First-principles data

At the DFT-HSE06 level, 2H-MoS2 (space group P63/mmc) shows a computed smallest direct gap of 2.08 eV.
At the DFT-HSE06 level, CuMg2GaS4 (space group I-4, No. 82) shows a computed smallest direct gap of 2.98 eV and a computed fundamental gap including spin–orbit effects of 2.96 eV.
According to DFT-HSE06, orthorhombic barium disilicide (space group Pnma, No. 62) has a computed smallest direct gap of 1.40 eV and a computed fundamental gap including spin–orbit effects of 1.28 eV. When it is measured, the band gap is 1.3 eV (orthorhombic, BaSi2 type, 300 K, indirect; one of two listed values). When BaSi2 (Pnma) is measured, the smallest direct gap is 1.39 eV (film, 500 nm, 295 K, direct absorption edge from photocurrent spectrum).
At the DFT-HSE06 level, Ca6MnN5 (space group P63/mcm) shows a computed smallest direct gap of 2.37 eV.
According to DFT-HSE06, Ba3Bi2O8 (space group R-3m) has a computed smallest direct gap of 2.93 eV.
At the DFT-HSE06 level, Pb4Hf3TeO13 (space group R3m, No. 160) shows a computed smallest direct gap of 3.22 eV.
According to DFT-HSE06, KTm2Cu3Se5 (space group Cmcm, No. 63) (remark: 4f levels left out) has a computed smallest direct gap of 2.10 eV.
According to DFT-HSE06, lithium hexahydroxostannate (Li2Sn(OH)6) (space group P-31m, No. 162) has a computed smallest direct gap of 5.74 eV.
According to DFT-HSE06, Ba3ZnO4 (space group Pnma, No. 62) has a computed smallest direct gap of 4.35 eV.
At the DFT-HSE06 level, BeIn2Te4 (space group I-4, No. 82) shows a computed smallest direct gap of 1.76 eV.
According to DFT-HSE06, ZnBeSi2N4 (space group Pc) has a computed smallest direct gap of 6.13 eV.
At the DFT-HSE06 level, LiTlS (space group P4/nmm, No. 129) shows a computed smallest direct gap of 1.95 eV.
At the DFT-HSE06 level, Sr2MgTeO6 (space group C2/m) shows a computed smallest direct gap of 4.58 eV.
At the DFT-HSE06 level, beta-caesium sulfate shows a computed smallest direct gap of 7.04 eV.
At the HSE06+D3 level, C14H12N4S2F2 (space group P-1, No. 2) shows a computed smallest direct gap of 3.90 eV, a crystallographic density Dx of 1.57 g/cm3 and a formation energy ΔEcp relative to the most competing phases of 288 meV atom⁻¹.
At the DFT-HSE06 level, Sr3Sc2O6 (space group R-3c) shows a computed smallest direct gap of 5.30 eV.
According to DFT-HSE06, TlLa3O6 (space group Cmc2_1, No. 36) has a computed smallest direct gap of 3.28 eV and a computed fundamental gap including spin–orbit effects of 3.13 eV.
At the DFT-HSE06 level, PbTi2O6 (space group P-31m, No. 162) shows a computed smallest direct gap of 2.84 eV.
At the DFT-HSE06 level, RbKS (space group Pnma, No. 62) shows a computed smallest direct gap of 3.30 eV and a computed fundamental gap including spin–orbit effects of 3.29 eV.
At the r²SCANh level, rhombohedral perovskite BiAlO3 shows a computed smallest direct gap of 4.21 eV, a computed fundamental gap including spin–orbit effects of 3.78 eV, a crystallographic density Dx of 8.53 g/cm3 and a formation energy ΔEcp relative to the most competing phases of 59 meV atom⁻¹. In the lab, it shows a density of 8.201 g/cm³ (perovskite, from unit-cell volume).
According to DFT-HSE06, GeAs2S6 (space group R3, No. 146) has a computed smallest direct gap of 1.74 eV.
According to DFT-HSE06, half-Heusler YPdSb has a computed smallest direct gap of 1.35 eV.
According to DFT-HSE06, Ca2H3Cl (space group P-3m1, No. 164) has a computed smallest direct gap of 2.71 eV.
According to DFT-HSE06, monoclinic dicopper tin trisulfide has a computed smallest direct gap of 0.59 eV.